[DFT-r2SCAN] yttrium indium oxide (Y3InO6) (R-3, #148): formation energy per atom = -3.36 eV per atom
[r²SCAN+rVV10] tsumgallite (gallium oxyhydroxide): formation energy per atom = -1.78 eV per atom; vs experimental value: formation enthalpy -705.1 kJ/mol (powder, from solubility measurements and heat-capacity entropy)
[DFT-r2SCAN] beta-gallia: formation energy per atom = -2.09 eV per atom; vs experimental value: formation enthalpy -1089 kJ/mol (298 K, Kubaschewski thermochemical tables)
[DFT-r2SCAN] Tm2FeAl3 (P63/mmc): formation energy per atom = -0.46 eV per atom